First-principles data

r2SCAN+rVV10//rev-vdW-DF2 gives CH₃CH₂CHCH₂_ad → CH₃CH₂CHCH_ad + H_ad on PtSi (011) (Si-terminated, axes b < a < c) (remark: not checked against measurements) a reaction energy with each species adsorbed separately of 0.27 eV.

r2SCAN meta-GGA predicts that Te-alloyed polar Pca2₁ HfO₂ with Te on 3.12% of cation sites (zero stress, single Hf₃₁TeO₆₄ SQS, single domain, axis 1 ∥ long axis, axis 3 ∥ P (fluorite reference)) (remark: not checked against measurements) has a d33 of -1.2 pm/V, a d31 of -3.9 pm/V, a d32 of -1.5 pm/V, a d15 of -3.2 pm/V, a d24 of 6.4 pm/V and a d33,f piezo coefficient of a clamped thin film (c-axis direction) of -2.80 pm/V.

LAK on r2SCAN geometries predicts that an O atom (bonded to 3 In and 1 Ga; 2.88 Å from the defect) at interstitial H (charge -1; as H on metal; nearest metals In at 1.8 Å, In at 1.9 Å, Ga at 2.8 Å, Ga at 3.2 Å and In at 3.5 Å) in amorphous In-Ga mixed oxide with a molar In-to-Ga ratio of 3:1 (remark: such values missed their lab check; a learned potential made the glass; usually not the lowest form at this charge; the sign means little, as η is near 1) has a nuclear quadrupole coupling constant C_Q of ¹⁷O of 2.24 MHz.

ωB97M-V//ωB97X-D3(BJ) gives the gas-phase dissociative electron attachment e⁻ + Ge(OEt)3 → Ge(OEt)2 + OEt⁻ (remark: not checked against measurements) a 0 K thermochemical threshold energy of -0.17 eV.

r2SCAN+rVV10//rev-vdW-DF2 predicts that B2 rhodium aluminide has an E_form of -1.16 eV atom⁻¹. In experiments on it, the formation enthalpy is -212.7 kJ/mol (powder, direct synthesis calorimetry).

r2SCAN meta-GGA predicts that a Zn atom (neighbours O at 1.96, 2.03, 2.21 and 2.27 Å; H at 1.63 Å; nearest metal Ga at 3.06 Å; 1.63 Å from the defect) at interstitial H (charge -1; as H on metal; nearest metals Zn at 1.6 Å, Zn at 1.7 Å, Ga at 2.3 Å, Zn at 2.8 Å and In at 3.1 Å) in amorphous In-Ga-Zn-O (In:Ga:Zn = 1:3:6) (remark: such values missed their lab check; a learned potential made the glass; usually not the lowest form at this charge) has a ⁶⁷Zn quadrupolar coupling constant C_Q of 15.0 MHz and an EFG asymmetry parameter η of 0.77.

non-spin-polarized r2SCAN+rVV10//rev-vdW-DF2 in VASP predicts that the reaction PhEt* → cyclo[C(CHCH3)CHCHCHCHCH]* + H* on Ru(0001) (PhEt: ethylbenzene) (remark: the same calculation in rev-vdW-DF2 missed its lab check; these minima needn't be the lowest) has an activation barrier of the forward step, referenced to the local minimum just before the saddle point of 0.079 eV and a reverse activation barrier from the local minimum immediately after the transition state of 0.623 eV.

LAK on r2SCAN geometries predicts that a Zn atom (bonded to 4 O at 1.91 to 2.05 Å) in amorphous In-Zn mixed oxide with a molar In-to-Zn ratio of 1:3 (pristine, quenched model 2) (remark: such values missed their lab check; a learned potential made the glass) has a ⁶⁷Zn quadrupolar coupling constant C_Q of -19.5 MHz.

r2SCAN+rVV10//rev-vdW-DF2 predicts that Rh(C₂H₄)₂(acac)* → Rh(C₂H₄)₂* + acac* on Rh(111) (acac: acetylacetonate) (remark: the same calculation in rev-vdW-DF2 missed its lab check; it probably has a faster way to split; the slab's lower magnetic state isn't used) has a forward activation barrier from the adsorbed reactant of 0.56 eV and a saddle-point energy with respect to the gaseous reactant of -2.56 eV.

HSE06 hybrid DFT predicts that W in an interstitial position in 4H-silicon carbide [P6₃mc, No. 186] (4H polytype, charge +1, spin 1/2, about C3v symmetry, nucleus: W with 6 C at 2.19 to 2.31 Å and 6 Si at 2.21 to 2.55 Å, part of the defect and with the most spin) has a Voronoi spin population of the atom of 0.532 electrons, a s-projected spin magnetization within the atom's PAW sphere of 0.030 electrons, a Np↑ − Np↓ in the atom's PAW sphere of 0.001 electrons and a d-orbital spin population in the atom's PAW sphere of 0.485 electrons.

ωB97M-V//r2SCAN+rVV10 gives the reaction Si(OH)(OtBu)3 → C12H27O4Si* + H* (by O-H scission, opening one of the surface's Si-N bonds; Si(OH)(OtBu)3 = tris(tert-butoxy)(hydroxy)silane) on amorphous Si₃N₄ with 4.3×10¹⁴ cm⁻² NH₂ and 4.3×10¹⁴ cm⁻² NH (surface cell area 1.16 nm²) (remark: r2SCAN+rVV10 missed its lab check on barriers; a lower path may exist; crowded by its periodic images; its edge-sharing tetrahedra may be unusually reactive; one patch of a glass that a learned potential made; the slab has a lower form) an activation energy from the adsorbed state of 0.92 eV and an apparent activation energy relative to the separated reactants of -0.60 eV.

B2GP-PLYP-D3(BJ)//ωB97X-D3(BJ) gives the gas-phase dissociative electron attachment e⁻ + NiCp(OH) → Ni(OH)⁻ + Cp (remark: not checked against measurements; a ground state's spin is unsure) a 0 K thermochemical threshold energy of 2.65 eV.

r2SCAN+rVV10 predicts that the P21/c monoclinic phase of HfO₂ with In dopants at 6.25% of cation sites and charge-neutralizing O vacancies at 1.56% of sites (+2% biaxial strain relative to the polar phase's (111) plane, lowest-energy orientation for this phase, one Hf₃₀In₂O₆₃ SQS cell) (remark: not checked against measurements) has a pseudocubic lattice parameter, shortest axis of 4.945 Å, a bpc (apc ≤ bpc ≤ cpc) of 5.111 Å and a maximum pseudocubic lattice parameter of 5.298 Å.

HSE06//r2SCAN+rVV10 predicts that the reaction O(surface) + 2 HF(g) → 2 F(surface) + H2O(g) on fluorinated rutile SnO₂ (110) facet with 4.7 × 10¹⁴ terminal F/cm² and 4.7 × 10¹⁴ bridging F/cm², after replacement of 1.6 × 10¹⁴ O/cm² by 2 F each (1.29 nm² supercell) (remark: not checked against measurements; a rebuilt layer, which a real surface needn't reach; sensitive to the slab's thickness) has an average reaction energy from zero to this coverage of 0.14 eV and an average reaction energy from 0.8 per nm² to this coverage of 0.10 eV.

optB88-vdW//rev-vdW-DF2 predicts that cleavage of hydrogen from surface-bound SiH₂Cl₂, with SiHCl₂ and H both staying adsorbed, on TaSi₂(101̄2) terminated by silicon (remark: the same calculation in rev-vdW-DF2 missed its lab check) has a forward activation barrier from the adsorbed reactant of 0.05 eV and a saddle-point energy with respect to the gaseous reactant of -0.68 eV.

transition-state theory on rev-vdW-DF2//r2SCAN+rVV10 gives tricarbonyl(trimethylenemethane)ruthenium adsorbed on a full inhibitor layer of trimethoxy(phenyl)silane (bound by SiPh(OMe)3 + H* → SiC8H11O2* + CH4O; 2.1 per nm²) on non-crystalline SiO₂ with 4.1 surface OH groups per square nanometer (1.45 nm² supercell, gas pressure 10 Pa) (remark: not checked against measurements; one patch of a glass that a learned potential made; the slab has a lower form; with estimated vibrations) a log10 θeq of the intact molecule at 250 °C, neglecting reactions of -8.9.

r2SCAN+rVV10 gives the reaction O-H* + HfCl4 → O-HfCl3* + HCl at a full inhibitor layer of (dimethylamino)trimethylsilane (bound by SiMe3(NMe2) + H* → SiC3H9* + C2H7N; 2.8 per nm²), less one molecule per cell, on Cu2O(100) with 5.6 bridging OH per nm² (a model of copper's native oxide) (1.43 nm² cell) (remark: not checked against measurements) an apparent activation energy relative to the separated reactants of -0.78 eV, an activation energy from the adsorbed state of 0.94 eV, a shift of the transition-state energy by the inhibitor, inhibited less uninhibited surface, each at its best site of 0.14 eV, an energy change of reaction from isolated reactants to adsorbed products of -0.87 eV and an E(separated products) − E(separated reactants) of -0.68 eV.

RPBE//rev-vdW-DF2 gives C₂H₅ adspecies on the Si termination of Mo₅Si₃(110) (remark: the same calculation in rev-vdW-DF2 missed its lab check) a reaction energy of formation from gaseous CH₄ and gaseous H₂ of 1.32 eV.

DFT (PBEsol) predicts that the Σ17(223)[11̄0] STGB in bcc W (remark: the same calculation in r2SCAN missed its lab check) has a grain boundary formation energy of 2.343 J/m².

r2SCAN-D4//ωB97X-D3(BJ) gives gaseous CoCl2Br (name: bromodichlorocobalt) (remark: not checked against measurements) an IE_v of 10.65 eV and an AEA of 3.75 eV.

r2SCAN + Boltzmann transport with electron-phonon scattering predicts that BSc₃Sn [Pm3̄m, No. 221] (remark: this method missed its lab check on Hall coefficients for a constant mean free path) has a weak-field ordinary Hall coefficient at 295 K of -18.6 ×10⁻¹⁰ m³/C and a lattice-scattering-limited Hall mobility at 295 K of 33 cm2/V·s.

r2SCAN+rVV10//rev-vdW-DF2 predicts that WO₂Cl₂ adspecies on the Si termination of tetragonal WSi₂(112) (remark: the same calculation in rev-vdW-DF2 missed its lab check) has an adsorption energy (negative values indicate binding) of -3.32 eV and a ΔE_form (ref. W(s), HCl(g), H₂O(g), H₂(g)) of -3.88 eV.

r2SCAN+rVV10 predicts that the band of the antisymmetric Si-Cl stretch of Cl bonded to Si (one mode per cell) at the reacting site after the step Si-H* + Si(nPr)Cl3 → Si-Si(nPr)Cl2* + HCl on Si(100)-(2×1), with one H on each dimer atom (1.2 nm² cell) (remark: not checked against measurements; this method's intensities are noisy on Si and Ge, and weak ones by twofold or more; the product may have lower forms) has an IR intensity per cell with the field normal to the surface of 3.4 km/mol.

ωB97X-D3(BJ) gives gaseous Mo(O)H2⁺ (doublet, cation of: dihydridooxomolybdenum) a Mo–O separation of 1.602 Å, a Mo(center)–H(ligand) distance of 1.653 Å, an angle H-Mo-H of 59 ° and a bond angle ∠(H–Mo–O) of 98 °.